First-principles data

Ruddlesden-Popper Ba₂ZrO₄ (space group I4/mmm, #139) by DFT (PBE) (remark: without LO-TO splitting) -> highest phonon wavenumber at q = 0 (without LO–TO splitting) 512 1/cm
TaP (space group P-6m2), on the lattice of MoP by DFT (PBEsol) (remark: without LO-TO splitting) -> highest phonon wavenumber at q = 0 (without LO–TO splitting) 428 1/cm; vs lab value: unstrained TaP (non-centrosymmetric body-centred tetragonal (NbAs type), I41md): highest zone-centre phonon 410.9 cm⁻¹ (single crystal, 300 K, polarized micro-Raman)
Mg3Sb2 (space group P-3m1), -1% biaxial strain in the (11-20) plane by PET-OMat-S (machine-learned potential) (remark: without LO-TO splitting) -> highest phonon wavenumber at q = 0 (without LO–TO splitting) 240 1/cm
indium oxide fluoride (InOF) (space group Fddd, #70), under +4.5% shear between [100] and [010] by DFT (PBEsol) (remark: without LO-TO splitting) -> highest phonon wavenumber at q = 0 (without LO–TO splitting) 607 1/cm